Experiment gives CaGe2O5 (P1) a volume of 11.28 Å³/atom (diffraction). Within DFT-r2SCAN, titanite-type CaGe2O5 in C2/c, monoclinic is found to have a volume of 11.5 Å3/atom.